Computed values

TASK gives LaKF4 (P4/mmm) (on the lattice of LaAgF4) (remark: doubtful) a hole mass (harmonic mean over directions) of 2.729 m_e.
GW (G0W0 from r2SCAN) predicts that B8 beryllium selenide (P = 8 GPa) has a calculated band gap of 0.98 eV. As measured, BeSe (adamantine, F-43m) at ambient pressure has a band gap of 4.3 eV (300 K).
PBEsol+DMFT gives hexagonal Fe₃As (P6₃/mmc) a largest lasting moment of a d shell in the paramagnet of 1.829 μB, a largest instantaneous moment of a d shell of 2.360 μB and a mass enhancement of the quasiparticles of 4.972.
PBEsol gives rhombohedral MnBa₃O₄ (R-3c) a calculated band gap of 0.00 eV.
HSE06 gives tetragonal niobium arsenide (I4₁md) (under uniaxial strain of -1.5% in the [110] direction) an energy relative to the unstrained cell of 4.570 meV/atom and a uniaxial stress, positive in tension of -5.631 GPa.
EAM (force field) predicts that tetragonal Zr₄Mg₅ (I4/mmm) has a bulk modulus of 81 GPa.
r2SCAN gives Rh2Pd2SbAs (P4mm) (-1% uniaxial strain along [110]) a density of states within about 0.2 eV of the Fermi level of 0.147 states/eV per atom, an energy relative to the unstrained cell of 0.935 meV/atom and a uniaxial stress, positive in tension of -1.839 GPa.
MACE-MPA-0 (machine-learned potential) predicts that monoclinic Cu₂La₃Ge₄ (C2/m) has a shear modulus (Hill average) of 42.77 GPa, a Young's modulus (Hill average) of 106.0 GPa, a Poisson's ratio (Hill average) of 0.240, a longitudinal speed of sound in a polycrystal of 4.304 km/s, a transverse speed of sound in a polycrystal of 2.518 km/s and an elastic Debye temperature of 293.1 K.
BEEF-vdW gives tetragonal Al₂Pd₅Y (I4/mmm) (P = 15 GPa) a volume of 14.9 Å³ per atom.
PBEsol predicts that CuNi4In (P-6m2) has a calculated band gap of 0.00 eV.
r2SCAN gives ZnMn2CrO6 (R3) a largest spin moment on one atom of 3.407 μB.
r2SCAN gives VCrPt6 (P4/mmm) a net moment of 0.53 μB per atom.
HSE12 gives Tl2CuMnCl6 (C2/m) (spins up-up-down) (remark: doubtful) an energy relative to the parallel start of 74.17 meV per Mn atom.
PBEsol predicts that TiNbNi2Al4 (Pmm2) has a density of states within about 0.2 eV of the Fermi level of 0.704 states/eV per atom, a shear modulus (Hill average) of 49.31 GPa, a Young's modulus (Hill average) of 132.7 GPa, a Poisson's ratio (Hill average) of 0.345, a longitudinal speed of sound in a polycrystal of 6.242 km/s and a transverse speed of sound in a polycrystal of 3.036 km/s.
r2SCAN predicts that tetragonal SnAlLiSe₄ (I-4) has a calculated band gap of 2.11 eV.
PBEsol predicts that cubic Ti₃SiO (Pm-3m) has a bulk modulus of 181 GPa.
PBEsol+DMFT predicts that AlB2-type niobium diboride has a largest lasting moment of a d shell in the paramagnet of 0.039 μB, a largest instantaneous moment of a d shell of 1.677 μB and a mass enhancement of the quasiparticles of 1.064.
PBEsol gives cubic Co₄FeTa (F-43m) a calculated band gap of 0.00 eV.
HSE06 predicts that tetragonal cesium tetrafluoromanganate(II) (I4/mmm) has a bulk modulus of 32 GPa.
HSE06 gives triclinic Sn₂Hg₃Rb₂S₈ (P-1) (remark: doubtful: it relaxed to a cell whose proportions differ from the given one's by over 8%) a calculated smallest direct gap of 2.848 eV.
MACE-MPA-0 (machine-learned potential) gives rhombohedral InB₄N₂P₃ (R3m) (remark: doubtful: it includes the strain energy of another functional's geometry) an energy of formation of -0.13 eV per atom.
PBEsol gives monoclinic InCuMgTe₃ (Cm) a hole mass (harmonic mean over directions) of 0.200 m_e, a shear modulus (Hill average) of 16.52 GPa, a Young's modulus (Hill average) of 44.14 GPa, a Poisson's ratio (Hill average) of 0.336 and a longitudinal speed of sound in a polycrystal of 3.567 km/s.
r2SCAN+D3(BJ) predicts that Bi2TeI (R-3m) (remark: doubtful: the gap is so narrow that the bands may be crossed or inverted) has a calculated band gap of 0.13 eV.
TM gives monoclinic HgAg₂SiSe₂Te₂ (Cm) (Cm site ordering, fraction of unlike pairs = 58%) (remark: doubtful: it includes the strain energy of another functional's geometry) an energy relative to the Fmm2 order of -5.471 meV/atom.
HSE06+BSE predicts that tetragonal GaKGeO₄ (I-4) has a binding energy of the lowest direct exciton of 0.843 eV, an energy of the lowest bright exciton of 4.725 eV and a refractive index at 589 nm with excitons of 1.794.
HSE06 predicts that rhombohedral Zn₃Hg₂Te₅ (R3m) has a calculated band gap of 0.97 eV.
HSE06 predicts that yttrium orthoaluminate perovskite (+1% (001) biaxial strain) has a longest distance from Al to its first shell of neighbours of 1.934 Å and a strain normal to the (001) plane of -0.694 %.
PBEsol gives tetragonal Cu₃Ti₂ (P4/nmm) (+1.2% (001) biaxial strain) a volume of 13.5 Å³ per atom. Measurements on unstrained Cu3Ti2 (P4/nmm) find a volume of 13.67 Å³/atom (diffraction).
mBEEF predicts that tetragonal Cu₂BeSiTe₄ (I-42m) has an energy of formation of -0.20 eV per atom.
SOGGA gives monoclinic PdNb₂S₄ (C2/m) an energy of formation of -0.98 eV per atom.
GFN1-xTB (tight binding) gives Nb2MoWSe8 (Pm) (+2% biaxial strain in the (001) plane) (remark: doubtful: it relaxed to a cell whose proportions differ from the given one's by over 8%) a density of states within about 0.4 eV of the Fermi level of 0.578 states/eV per atom, an energy relative to the unstrained cell of 6.733 meV/atom and a mean in-plane stress, positive in tension of 2.788 GPa.
PET-MAD-S 1.6 (machine-learned potential) gives tetragonal calcium thioaluminate (I4/m) an elastic constant C44 of 16.12 GPa, a Poisson's ratio (Hill average) of 0.210, a longitudinal speed of sound in a polycrystal of 4.974 km/s, a transverse speed of sound in a polycrystal of 3.013 km/s and an elastic Debye temperature of 345.1 K.